{"formula": "LiGe2VO6", "sg": "No. 14", "xc": "hybrid DFT (HSE06)", "computed band gap [eV]": 3.32}
{"formula": "niobium gallium carbide (Nb3GaC2)", "sg": "No. 194", "xc": "DFT (r2SCAN)", "ratio of the second-greatest to the greatest of the three principal plasma energies": 1, "share of sunlight that a flat surface absorbs [%]": 42, "transmittance of daylight through a film 200 nm thick [%]": 0.00, "plasmonic quality −ε1/ε2 at 555 nm": 0.08, "reflectance at 555 nm [%]": 61, "contrast of the reflectance between polarisations at 555 nm [points]": 5}
{"formula": "Th2Pd", "sg": "I4/mcm", "xc": "DFT (r2SCAN)", "density [g/cm³]": 11.86, "energy above competing phases [meV/atom]": 1, "cohesive energy [eV/atom]": 5.84, "states at Fermi level [per eV per atom]": 0.97}
{"formula": "intermetallic YMg2Pd5 (114)", "sg": "No. 139", "xc": "DFT (r2SCAN)", "work function [eV]": 4.08}
{"formula": "CuHg2AlTe4", "sg": "I-4", "xc": "hybrid DFT (HSE06)", "computed band gap [eV]": 0.98}
{"formula": "scandium titanium nitride (ScTiN)", "sg": "No. 26", "xc": "DFT (r2SCAN)", "formation energy [eV per atom]": -1.29}
{"formula": "Ga4GeSb2Se", "sg": "No. 121", "xc": "r2SCAN+rVV10", "density [g/cm³]": 5.38, "energy above competing phases [meV/atom]": 26, "cohesive energy [eV/atom]": 3.30}
{"formula": "rock-salt YSe", "expt.": "superconducting temperature 2.5 K (NaCl type)", "xc": "isotropic Eliashberg theory in PBEsol", "superconducting temperature by isotropic Eliashberg theory [K]": 3.7}
{"formula": "Na3Sr2SbO6", "sg": "C2/m", "xc": "PBE0, of the electrons alone, at long wavelengths", "birefringence": 0.104, "refractive index": 1.721}
{"formula": "MgZnS2", "sg": "Pna21", "xc": "r2SCAN+rVV10", "net magnetic moment [μB per atom]": 0.00}
{"formula": "MnWO4", "sg": "P2/c", "xc": "Boltzmann equation in r2SCAN", "remark": "without scattering by spins", "ratio of the best direction's lattice thermal conductivity to the worst's at 300 K by the Boltzmann equation in r2SCAN": 2.15, "lattice thermal conductivity in its worst direction at 300 K by the Boltzmann equation in r2SCAN [W/(m K)]": 3.67, "mean lattice thermal conductivity in r2SCAN at 300 K [W/(m K)]": 5.55}
{"formula": "CdNbO3Cl", "sg": "No. 62", "xc": "r2SCAN+rVV10", "net magnetic moment [μB per atom]": 0.00}
{"formula": "zinc tin arsenide (ZnSn2As2)", "sg": "No. 166", "xc": "r2SCAN+rVV10", "shear modulus [GPa]": 20, "Young's modulus [GPa]": 53}
{"formula": "Li4Ag4Cd3", "sg": "Immm", "xc": "DFT (r2SCAN)", "bulk modulus [GPa]": 54}
{"formula": "ZrNF", "sg": "No. 14", "xc": "DFT (r2SCAN)", "static dielectric constant": 21.0}
{"formula": "calcium aluminum sulfide (Ca2Al2S5)", "sg": "No. 164", "xc": "r2SCAN+rVV10", "net magnetic moment [μB per atom]": 0.00}
{"formula": "B2 FeCo", "sg": "Pm-3m", "expt.": "density 8.2 g/cm³ (wairauite)", "xc": "DFT (r2SCAN)", "density [g/cm³]": 8.36, "energy above competing phases [meV/atom]": -22, "cohesive energy [eV/atom]": 4.90, "states at Fermi level [per eV per atom]": 0.32}
{"formula": "SrIn2As2", "sg": "P2/m", "case": "(001) surface", "xc": "DFT (r2SCAN)", "surface energy [J/m²]": 0.45}
{"formula": "ilmenite NiTiO3", "sg": "No. 148", "case": "temperature: 300, grain: 1", "xc": "Boltzmann equation in r2SCAN+U", "remark": "without scattering by spins", "mean lattice thermal conductivity at 300 K by the Boltzmann equation in r2SCAN+U [W/(m K)]": 12.18, "lattice thermal conductivity in its worst direction at 300 K by the Boltzmann equation in r2SCAN+U [W/(m K)]": 11.99, "ratio of the best direction's lattice thermal conductivity to the worst's at 300 K by the Boltzmann equation in r2SCAN+U": 1.05, "mean lattice thermal conductivity in grains of 1 nm at 300 K by the Boltzmann equation in r2SCAN+U [W/(m K)]": 1.25}
{"formula": "chalcopyrite-type LiPN2", "expt.": "volume 9.31 Å³/atom (diffraction)", "xc": "hybrid DFT (HSE06)", "volume [Å³ per atom]": 9.2}
{"formula": "Sc5Ge2Te2", "sg": "No. 64", "xc": "r2SCAN+rVV10, with independent particles", "film's extinction coefficient k at 365 nm": 1.82, "film's refractive index n at 365 nm": 2.52}
{"formula": "tetragonal Heusler Rh2FeSn", "xc": "r2SCAN+DMFT at 600 K with a fixed double counting", "resistivity's change with a tenth of the assumed scattering rate [%]": 14, "paramagnet's power factor at 600 K by DMFT [μW/(cm K²)]": 0.0, "paramagnet's electronic thermal conductivity at 600 K by DMFT [W/(m K)]": 12.4}
{"formula": "PbSb2Te4", "sg": "No. 166", "case": "temperature: 900, bands: hse06, doping: 20", "xc": "r2SCAN's bands fitted to HSE06's (with spin-orbit coupling)", "band gap of the bands used, in HSE06 with spin-orbit coupling, negative for an overlap [eV]": 0.06}
{"formula": "potassium zinc scandium telluride (KZnScTe3)", "sg": "No. 63", "xc": "hybrid DFT (HSE06)", "highest vibration at Γ, without the longitudinal shift, in HSE06 [cm⁻¹]": 243, "scattering efficiency of the strongest Raman line above 50 cm⁻¹ in HSE06 [10⁻⁹ per cm and steradian]": 853.8, "scattering efficiency of all the Raman lines above 50 cm⁻¹, longitudinal ones aside, in HSE06 [10⁻⁹ per cm and steradian]": 2084.8, "share of the strongest Raman line in the spectrum's area, in HSE06 [%]": 41}
{"formula": "KNaGdNbO5", "sg": "P4/nmm", "xc": "hybrid DFT (HSE06)", "computed band gap [eV]": 4.73}
{"formula": "TiGe2O6", "sg": "No. 136", "xc": "HSEsol", "computed least direct gap [eV]": 3.27, "computed band gap with spin-orbit coupling [eV]": 3.27, "density [g/cm³]": 5.65, "energy above competing phases [meV/atom]": 38}
{"formula": "scheelite ZrGeO4", "xc": "r2SCAN+rVV10", "net magnetic moment [μB per atom]": 0.00}
{"formula": "chromium titanium oxide (CrTi2O5)", "sg": "No. 2", "xc": "Boltzmann equation in r2SCAN+U", "share of the lattice thermal conductivity that is tunnelling between modes at 300 K by the Boltzmann equation in r2SCAN+U [%]": 3.63, "mean width of the phonons, as a share of their frequency, in r2SCAN+U at 300 K [%]": 1.1}
{"formula": "Ho2CF2", "sg": "No. 164", "xc": "rev-vdW-DF2", "formation energy [eV per atom]": -2.56}
{"formula": "Pt2Si", "sg": "I4/mmm", "xc": "DFT (r2SCAN)", "ratio of the second-greatest to the greatest of the three principal plasma energies": 0.66, "share of sunlight that a flat surface absorbs [%]": 33, "transmittance of daylight through a film 200 nm thick [%]": 0.00, "plasmonic quality −ε1/ε2 at 555 nm": 0.36, "reflectance at 555 nm [%]": 61, "contrast of the reflectance between polarisations at 555 nm [points]": 16}
{"formula": "3C-AlN", "expt.": "AlN (P63mc): longitudinal speed of sound 10.92 km/s (single crystal, average of measured single-crystal elastic constants), transverse speed of sound 6.27 km/s (ceramic, hot pressed, 1% porosity), Debye temperature 970 K (300 K)", "xc": "r2SCAN, from the elastic constants", "longitudinal sound speed of a polycrystal [km/s]": 10.89, "shear sound speed of a polycrystal [km/s]": 6.37, "Debye temperature from the elastic constants [K]": 943}
{"formula": "Mg2GaPN4 (230)", "sg": "No. 31", "xc": "DFT (r2SCAN)", "surface energy [J/m²]": 1.58}